Calculated properties

Formula	Space group	System	Method	Remark	Result	experiment
Tb2Cr2C3	C2/m	-	r2SCAN	-	bulk modulus B$_{0}$ 155 GPa	-
SrAl2Sb2O7	R-3	-	diffusion Monte Carlo on cohesion (with LDA's fixed nodes, against r2SCAN)	-	diffusion Monte Carlo correction to the cohesive energy -0.03 eV atom⁻¹	-
Y$_{3}$GaO$_{6}$	Cmc2$_{1}$	-	G₀W₀@r2SCAN (with r2SCAN's spin-orbit coupling added)	-	calculated minimum direct band gap (G0W0+SOC) 6.18 eV; calculated energy difference between the lowest direct and fundamental quasiparticle gaps (G₀W₀ including spin–orbit coupling) 0.15 eV	-
iron cobalt germanide FeCoGe2	P2_1, #4	-	r2SCAN	-	shear modulus 84 GPa; E 211 GPa	-
Ta$_{3}$SiC	Pnma	double counting: fixed, bands: r2scan, kelvin: 600	r2SCAN+DMFT at 600 K with a fixed double counting, paramagnetic	-	DMFT gap in the paramagnetic phase 0.0 eV; mass enhancement m*/m from DFT+DMFT 1.05; Sommerfeld coefficient γ per formula unit from DMFT 3.7 mJ/(mol K²); maximum single-axis long-lived local moment of the paramagnetic phase from DMFT 0.05 μB; largest equal-time local moment along one axis in DMFT 1.66 μB	-
ordered Zr$_{0.5}$Ti$_{0.5}$Co	Fm$\bar{3}$m	double counting: fixed, bands: pbesol, kelvin: 600	PBEsol+DMFT at 600 K with a fixed double counting	-	smaller of the magnetic-ion shares of the valence and conduction band edge states in DMFT, taken as 0 when no gap exists or a wide band sets it 0.00 %	-
KCo2Se2	I4/mmm	-	PBEsol	-	shear modulus 29 GPa; E 72 GPa	-
HfSi$_{2}$O$_{6}$	C2/c	-	r2SCAN	-	cell volume per atom 13 Å3/atom	-
Pd3S8	R-3	-	the RPA on formation and cohesion (on r2SCAN's orbitals)	-	RPA cohesive energy 3.13 eV atom⁻¹; RPA energy of formation ΔE$_{f}$ -0.17 eV atom⁻¹	-
Er3GaS6	Cmc21	-	HSE06	4f levels left out	calculated min. direct gap 3.12 eV	band gap = 3.08 eV (powder, optical absorption edge)
ZrNb3N4	Pm-3m	-	r2SCAN	-	cell volume per atom 11 Å3/atom	-
Ca$_{3}$As$_{2}$P (10$\bar{1}$2) surface	P$\bar{6}$2m	-	r2SCAN	-	γ$_{surf}$ 0.9 J/m^2	-
Ca$_{3}$Ni$_{7}$B$_{2}$	R$\bar{3}$m	-	r2SCAN	-	cell volume per atom 13 Å3/atom	volume = 13.71 Å³/atom (diffraction)
DyFe5Al7	Imm2	-	r2SCAN	4f levels left out	calculated VBM–CBM gap 0.0 eV	-
AuSc$_{3}$O$_{6}$	Pbca	-	r2SCAN	-	formation energy -2.8 eV atom⁻¹	-
Zr$_{2}$MnFe$_{3}$ (21$\bar{3}$1) surface	R$\bar{3}$m	-	r2SCAN	-	γ$_{surf}$ 2.4 J/m^2	-
double perovskite Ba$_{2}$NiWO$_{6}$	-	-	DFT (HSE06)	-	energy gap E$_{g}$ of the HSE06 starting point for one-shot GW 4.54 eV	-
Tl4TeSe3	C2/c	-	r2SCAN+rVV10	-	total magnetic moment per atom 0.0 μ_B/atom	-
YAG (Y$_{3}$Al$_{5}$O$_{12}$)	Ia$\bar{3}$d	-	r2SCAN	-	electronic contribution to the dielectric constant from r2SCAN 3.40	electronic permittivity = 3.5 (garnet)
LiAu$_{4}$F$_{5}$ (310) surface	I4	-	r2SCAN+rVV10	perhaps lowered by a distortion	γ$_{surf}$ 0.5 J/m^2	-
ZnGaAsS (11$\bar{2}$0) surface	R3m	-	r2SCAN+rVV10	-	ionization potential 5.5 eV	-
RbV4O8	C2/m	-	r2SCAN+U	-	total magnetic moment per atom 0.4 μ_B/atom	-
Sr$_{2}$Fe$_{4}$GeP$_{3}$	Amm2	-	r2SCAN	-	formation energy -0.6 eV atom⁻¹	-
Ca$_{3}$NbO$_{6}$ (14$\bar{5}$0) surface	R$\bar{3}$	-	r2SCAN	-	γ$_{surf}$ 0.6 J/m^2	-